| Crystal | Symmetry | Case | experimental value | Functional | Remark | V/N [Å³ per atom] |
|---|---|---|---|---|---|---|
| δ′-Ti2N | I41/amd | +1.5% biaxial strain in the (110) plane | unstrained Ti2N (I41/amd): volume 12.58 Å³/atom (diffraction) | PET-OMAD-S (machine-learned potential) | - | 12.6 |
| ordered In₀.₇₅Ga₀.₂₅P₀.₂₅As₀.₇₅ | P3m1 | -1.5% equibiaxial strain in (0001) | - | r2SCAN meta-GGA | - | 25.8 |
| Rh₅Cu₂ | Immm | +2.4% axial strain in the [001] direction | - | PET-OMAD-S (machine-learned potential) | - | 13.1 |
| TiZrSnS₆ | R3̄ | ordered, space group R3̄, 0% unlike pairs | - | r²SCAN+rVV10 | - | 21.9 |
| molybdenum oxide dibromide | C2/m | - | - | r²SCAN+rVV10 | - | 21.4 |
| Mn₃Fe₃Ga₂ | Pmmm | - | - | MACE-MPA-0 (machine-learned potential) | - | 12.6 |
| Pd4Au5 | C2/m | - | - | r2SCAN meta-GGA | doubtful: two programs disagree under PBEsol | 16.4 |
| rock salt cadmium(II) selenide | - | +1.5% axial strain in the [001] direction | unstrained CdSe (P63mc): volume 28.05 Å³/atom (diffraction) | MACE-MPA-0 (machine-learned potential) | - | 23.8 |
| defect chalcopyrite CdAl2Se4 | I-4 | +1.6% biaxial strain in the (001) plane | unstrained CdAl2Se4 (I-4): volume 25.20 Å³/atom (diffraction) | r2SCAN meta-GGA | - | 26.4 |
| NiPtSi4 | P21212 | - | - | rMS-RPBEl | - | 14.7 |
| Hg₃Zn₃Se₄Te₂ | P3m1 | - | - | SevenNet-0 (machine-learned potential) | - | 29.0 |
| SrCu₂SbF₈ | P1̄ | - | - | r2SCAN meta-GGA | - | 14.0 |